DFT results

Ta2NbW2Mo4 (space group C2/m, no. 12) by PET-OMat-S (machine-learned potential) → VRH shear modulus G 93.63 GPa, VRH Young's modulus 248.6 GPa, VRH Poisson's ratio 0.327, aggregate compressional wave velocity V_P 5.218 km s⁻¹, polycrystalline shear wave velocity 2.643 km s⁻¹, Debye temperature from elastic constants 345.7 K
TaNb7P8 (space group Cmm2), O substituting for P (site 3 of 5), 12.5% O by HSE06 → mean density of states in a window of roughly ±0.4 eV centred on E_F 0.274 states/eV per atom
InNbO4 (space group P2/c), Tl substituting for In, 1 in 4 by LDA (remark: doubtful: it includes the strain energy of another functional's geometry) → substitutional energy 2.57 eV
YMoN3 (space group Pmc21, no. 26) by HSE12s → calculated minimum vertical band gap 2.741 eV
ordered WS1.5Te0.5 (space group C2/m, no. 12) by HSE06+D3(BJ) (remark: doubtful: it includes the strain energy of another functional's geometry) → enthalpy of formation -0.73 eV/atom
Na5HCl4 (space group I4/mmm, no. 139), (1 0 0) surface, 5.9 Å film by r²SCAN → electron affinity χ 1.39 eV
Ba2WO5 (space group Pnma), Fe substituting for W, 1 in 4 by r²SCAN+rVV10 → total magnetization of the cell 4 Bohr magnetons, highest spin magnetic moment among all atomic sites 2.294 Bohr magnetons
scheelite-type YVO4 (space group I41/a), Ni substituting for V, 10% Ni by DSH (remark: doubtful: the cells may be in different spin or electronic states, so their differences needn't come from the stated change) → calculated width of the largest electronic gap close to E_F 3.550 eV, calculated HOMO-LUMO energy gap ΔE_HL 1.608 eV, total magnetization of the cell 3 Bohr magnetons, highest spin magnetic moment among all atomic sites 1.995 Bohr magnetons; vs expt.: undoped YVO4 (I41/amd): optical gap = 4.0 eV (absorption edge, approximate)
MnFe4PtNi2 (space group Cm), (010) surface, 6.8 Å film by r²SCAN (remark: doubtful: it includes the strain energy of another functional's geometry) → specific surface energy 2.09 J m⁻²
Cs2PbCrCl6 (space group I4/m, no. 87), silver substitutional on lead, 1 in 4 by AM05 (remark: doubtful: it includes the strain energy of another functional's geometry) → substitutional energy 0.90 eV
ordered KAl0.5Ga0.5Se2 (space group C2, no. 5) by r²SCAN → conduction-band effective mass 0.30 m_0
Hf3Rh2NiGa3 (space group P-62m), (10-10) surface, 12.3 Å film by r²SCAN → specific surface energy 2.20 J m⁻²
RbPS3 (space group Immm, no. 71), (1 1 0) surface, 21.4 Å film by r²SCAN+D3(BJ) → ionisation energy 5.31 eV
BeSiSb2 (space group I-42d, no. 122), (1 1 0) surface, 10.2 Å film by HSE06 (remark: doubtful: it includes the strain energy of another functional's geometry) → specific surface energy 0.83 J m⁻²
Sc4Ir2Pt (space group R-3m, no. 166), neutral scandium vacancy (11-fold site), 28-atom cell by r²SCAN → mean density of states in a window of roughly ±0.4 eV centred on E_F 0.539 states/eV per atom
NbPd, (101)-oriented film, about 9 Å thick ({111} on the underlying cubic axes) by r²SCAN → work function φ 4.66 eV
beta-TeO3, vanadium substitutional on tellurium, 1 in 8 by HSE06 (remark: doubtful: the run may have ended in a false, metastable or unconverged electronic or spin state) → calculated width of the largest electronic gap close to E_F 2.706 eV, calculated HOMO-LUMO energy gap ΔE_HL 0.000 eV; vs expt.: undoped TeO3 (VF3-type rhombohedral (phase I, beta-TeO3), R-3c): band gap = 3.25 eV (powder)
Ba2Cu2SSe2 (space group C2/m, no. 12) by HSE06 → calculated width of the largest electronic gap close to E_F 2.027 eV, calculated HOMO-LUMO energy gap ΔE_HL 2.027 eV
ordered Ta0.5Nb0.5C (space group P4/nmm, no. 129), (1 0 0) surface, 6.3 Å film by r²SCAN → mean density of states in a window of roughly ±0.2 eV centred on E_F 0.412 states/eV per atom
RbTeF6, (11-20)-oriented film, about 8 Å thick (on the ordered crystal's own axes), with Br for the outermost F by GGA-PBEsol → average nearest-neighbor distance 2.278 Å, out-of-plane distance between the outermost atoms 7.810 Å, nearest-neighbour separation between a substitutional atom and the host film 2.771 Å
PtBi2 (space group P-3m1, no. 164), antimony substitutional on bismuth, 16.7% Sb by SCAN → mean density of states in a window of roughly ±0.4 eV centred on E_F 0.530 states/eV per atom
Ba2RuIrGa6 (space group Fm-3m), Sn substituting for Ga, 1 in 24 by GGA-PBEsol (remark: doubtful) → substitutional energy 0.23 eV
3R-LaCuO2, niobium substitutional on lanthanum, 1 in 8 by GGA-PBEsol (remark: doubtful) → total magnetization of the cell 0.185 Bohr magnetons, highest spin magnetic moment among all atomic sites 0.159 Bohr magnetons
Ir5Al6 (space group Immm, no. 71), (0 0 1) surface, 19.0 Å film by SOGGA (remark: doubtful: it includes the strain energy of another functional's geometry) → specific surface energy 2.17 J m⁻²